Computed values

MACE-MPA-0 (machine-learned potential) run on CaZrAs2O8 [C2/m] finished: volume per atom = 15.0 Å3/atom
HSE06 run on Pd2Au12AlIn [Cmmm] finished: volume per atom = 17.2 Å3/atom
r2SCAN run on tetragonal BeHgPb2S4 [P-42m, no. 111] finished: volume per atom = 26.4 Å3/atom
SevenNet-l3i5 (machine-learned potential) run on monoclinic Pd2InGa2 [Cm, no. 8] finished: volume per atom = 18.2 Å3/atom
r2SCAN run on monoclinic InAl2As2Sb [Cm, no. 8] finished: volume per atom = 26.7 Å3/atom
MACE-MPA-0 (machine-learned potential) run on hexagonal Sc3PtGa2Al3 [P-62m, no. 189] finished: volume per atom = 17.9 Å3/atom
HSE06 run on orthorhombic InAlS2 [Ima2, no. 46] finished: volume per atom = 24.1 Å3/atom
PBEsol run on monoclinic La3Ni4In2 [C2/m, no. 12] finished: volume per atom = 20.7 Å3/atom
MACE-MPA-0 (machine-learned potential) run on monoclinic Y7CoIrTe2 [Cm, no. 8] finished: volume per atom = 26.7 Å3/atom
PBEsol run on hexagonal Y6RuSb2 [P-62m, no. 189] finished: volume per atom = 26.2 Å3/atom
PBEsol run on rhombohedral RhAl3S6 [R-3, no. 148] finished: volume per atom = 17.2 Å3/atom
r2SCAN run on chalcopyrite CdSnSb2 finished: volume per atom = 35.0 Å3/atom
MACE-MPA-0+D3(BJ) (machine-learned potential) run on tetragonal K2LiAg3V2O8 [P-4, no. 81] (remark: doubtful: it relaxed to a cell whose proportions differ from the given one's by over 8%) finished: volume per atom = 14.8 Å3/atom
MACE-MPA-0 (machine-learned potential) run on cubic RhAsS [P2_13, no. 198] finished: volume per atom = 16.8 Å3/atom
r2SCAN+D3(BJ) run on ScIn2AlN4 [I-4] finished: volume per atom = 13.7 Å3/atom
vdW-DF-cx run on rhombohedral KNaLiAu3P2 [R3m, no. 160] finished: volume per atom = 22.1 Å3/atom
PET-OMAD-S (machine-learned potential) run on orthorhombic MgIrLi2 [Fmmm, no. 69] finished: volume per atom = 14.3 Å3/atom
rigid-ion Morse (force field) run on monoclinic SrCa5O6 [C2/m, no. 12] finished: volume per atom = 14.1 Å3/atom
r2SCAN run on hexagonal Zr2Zn2GaAl [P-6m2, no. 187] finished: volume per atom = 17.2 Å3/atom
PET-OMAD-S (machine-learned potential) run on rhombohedral Pb2CdSnSe4 [R3m, no. 160] finished: volume per atom = 26.3 Å3/atom
PET-MAD-S 1.6 (machine-learned potential) run on tetragonal BaAl2Po4 [I422, no. 97] finished: volume per atom = 38.7 Å3/atom
PBEsol run on tetragonal Pt7SnSb2 [I4/mmm, no. 139] finished: volume per atom = 17.9 Å3/atom
r2SCAN+SOC run on tetragonal LaIr2GeP [P4/nmm, no. 129] finished: volume per atom = 17.6 Å3/atom
HSE06 run on rhombohedral Ag3TeS3F [R3m, no. 160] finished: volume per atom = 24.3 Å3/atom
PBEsol run on tetragonal Fe2PdNi [I4/mmm, no. 139] finished: volume per atom = 12.0 Å3/atom
PBEsol run on hexagonal KHfCl3 [P6_3/mmc, no. 194] finished: volume per atom = 25.1 Å3/atom
r2SCAN run on Ti3Ir [Immm] finished: volume per atom = 15.6 Å3/atom [measured: Ti3Ir (Pm-3n): volume 15.64 Å³/atom (diffraction)]
r2SCAN run on Na2LiRhH6 [Fm-3m] finished: volume per atom = 9.3 Å3/atom
PET-OMat-S (machine-learned potential) run on Zr4Cr2Ti5Mn [Amm2] finished: volume per atom = 17.5 Å3/atom
rVV10 run on triclinic Zn5HgS6 [P1, no. 1] finished: volume per atom = 19.5 Å3/atom
rVV10 run on monoclinic SiTe [C2, no. 5] finished: volume per atom = 31.3 Å3/atom
PBEsol run on hexagonal RuO3 [P6_322, no. 182] finished: volume per atom = 10.4 Å3/atom